Calculated properties

Within DFT (LDA), berlinite AlPO4 in P3121 is found to have a calculated smallest direct gap of 5.489 eV. As measured, ZnSnO3 (R-3) has a band gap of 3.7 eV (powder, optical absorption). ZnSnO3 in Pnma was studied in DFT-PBE, where its calculated smallest direct gap equals 1.074 eV. Measurements on unstrained CaF2 (fluorite, Fm-3m) find a smallest direct gap of 11.7 eV (single crystal, Γ15-Γ1 interband transition, above exciton peak, reflection spectra). Within GW (G₀W₀@LDA), CaF2 in Fm-3m (on the lattice of CdF2) is found to have a calculated smallest direct gap of 11.11 eV. Within GW (G₀W₀@PBE), Ge2HfTiO6 in Fm-3m is found to have a calculated smallest direct gap of 1.869 eV. Hf2Zr3O10 in I4/mmm ((001)-plane biaxial strain: +1.2%) was studied in PW91, where its calculated smallest direct gap equals 3.265 eV. ZrGeSi2O8 in P3m1 was studied in DFT-HSE06, where its calculated smallest direct gap equals 5.852 eV. Mg3Se2Te in P3m1 was studied in DFT-PBE, where its calculated smallest direct gap equals 1.717 eV. GeSnS3Se in P3m1 was studied in DFT-HSE06, where its calculated smallest direct gap equals 1.350 eV. Y4HfZrSi2O14 in Cm was studied in DFT (LDA), where its calculated smallest direct gap equals 4.636 eV. Within PW91, KAlF4 in I-4m2 (+4.5% shear strain between [100] and [001]) is found to have a calculated smallest direct gap of 6.499 eV. Zn2GeSiN4 in Pc (-3% biaxial strain in the (010) plane) was studied in HSE06@PBE, where its calculated smallest direct gap equals 4.523 eV. alpha-CsPbI3 was studied in DFT (LDA), where its calculated smallest direct gap equals 1.185 eV. Within DFT-r2SCAN, Sc2GaN3 in I4/mmm (on the lattice of Sc2InN3) is found to have a calculated smallest direct gap of 1.013 eV. Within HSE06@PBE, Ga2CS in R3m is found to have a calculated smallest direct gap of 2.057 eV. Within DFT-r2SCAN, Sr2ZrSnO6 in Amm2 is found to have a calculated smallest direct gap of 3.762 eV. Zr3TiO8 in C222 was studied in r²SCANh, where its calculated smallest direct gap equals 4.286 eV. Y2ScGaAlN5 in Cm (uniaxial strain ∥ [100]: -0.75%) was studied in GLLB-SC, where its calculated smallest direct gap equals 3.072 eV. Within DFT-PBEsol, HfZrGe2O8 in C2/m is found to have a calculated smallest direct gap of 2.107 eV. Within PW91, Ba2SnTiO6 in P4/mmm ((110)-plane biaxial strain: +1%) is found to have a calculated smallest direct gap of 2.046 eV. GeSi5C6 in P3m1 (-4.5% biaxial strain in the (0001) plane, other dimensions held) was studied in HSE06@PBE, where its calculated smallest direct gap equals 4.062 eV. Within DFT-PBEsol, TiSiC2 in P63mc is found to have a calculated smallest direct gap of 1.161 eV. When Ga0.6In0.4P (alloy, F-43m) is measured, the band gap is 1.85 eV (approximate, 30-35 nm film made by In ion implantation into GaP(111) and annealing). In2Ga3P5 in R3m (at p = 2 GPa) was studied in DFT-PBEsol, where its calculated smallest direct gap equals 0.854 eV. Within LAK, GaLu3O6 in R3 is found to have a calculated smallest direct gap of 4.415 eV. When GaAs (F-43m) is measured, the band gap is 1.42 eV (sphalerite, 298 K). cubic GaAs was studied in DFT-r2SCAN, where its calculated smallest direct gap equals 0.674 eV.